First-principles data

Al3O4 in C2 by DFT-r2SCAN -> volume 9.0 Å³ per atom
LiIn in Pm-3m by DFT-r2SCAN -> volume 19.1 Å³ per atom [experiment: LiIn (Fd-3m): volume = 19.53 Å³/atom (diffraction)]
Y2HfRu in Pnma by SCAN -> volume 24.6 Å³ per atom
Zr4TiC5 in R-3m by DFT-r2SCAN -> volume 12.5 Å³ per atom